Computed values

TeSe2, sheet | HSE06 | EA 4.99 eV
Pd5ZnSe in P4/mmm, #123, chlorine dopant on a selenium site, site fraction 1/4 | HSE06 | D(E) averaged from about 0.4 eV below to about 0.4 eV above E_F 0.238 states/eV per atom
ordered Hg0.2Zn0.8S0.4Te0.6 in R3m, #160, neutral tellurium on the mercury site, pure-element reservoirs, 40-atom supercell | optB86b-vdW (remark: doubtful: it includes the strain energy of another functional's geometry) | defect formation energy 1.72 eV
Pt3Au in R-3m, #166, neutral gold vacancy, periodic cell with 36 atoms | PBEsol (remark: doubtful: it relaxed to a cell whose proportions differ from the given one's by over 8%) | D(E) averaged from about 0.4 eV below to about 0.4 eV above E_F 1.206 states/eV per atom
FePd2Zn in P4/mmm, #123, (110) facet, t_film = 3.9 Å | SevenNet-l3i5 (machine-learned potential) | specific surface energy 1.29 J/m2
Sc3Co2Ga in P4/mmm, #123, nickel dopant on a cobalt site, site fraction 1/8 | HSE06 | D(E) averaged from about 0.4 eV below to about 0.4 eV above E_F 0.325 states/eV per atom | spin polarisation in the vicinity of the Fermi level 29.39 % | net magnetic moment of the simulation cell (spin only) 5.712 μ_B | highest spin magnetic moment among all atomic sites 1.700 μ_B
ordered Y2CoIn0.5Ga1.5 in Cm, #8 | PBEsol | D(E) averaged from about 0.4 eV below to about 0.4 eV above E_F 0.770 states/eV per atom
beta-SbO2, (001) facet, t_film = 3.9 Å | GAM | calculated bandgap energy 0.00 eV [lab value: bulk SbO2 (Pna21): band gap = 3.26 eV (powder, UV-vis absorption at room temperature)]
HfVS2Se2, indium dopant on a vanadium site in a sheet, site fraction 1/6 | HSE06 | D(E) averaged from about 0.4 eV below to about 0.4 eV above E_F 0.146 states/eV per atom | spin polarisation in the vicinity of the Fermi level 21.97 % | net magnetic moment of the simulation cell (spin only) 4.588 μ_B | highest spin magnetic moment among all atomic sites 1.110 μ_B
ZrTi6Sn4 in C2/m, #12, antimony dopant on a tin site (12-fold site), site fraction 1/12 | PBEsol | substitutional energy -0.37 eV
Mn3GeC in Pm-3m, #221, zinc dopant on a germanium site, site fraction 1/7 | r2SCAN (remark: doubtful) | substitutional energy -0.35 eV
Nb2Ru in P-3m1, #164 | AM05 (remark: doubtful: it includes the strain energy of another functional's geometry) | ΔH_f -0.22 eV/atom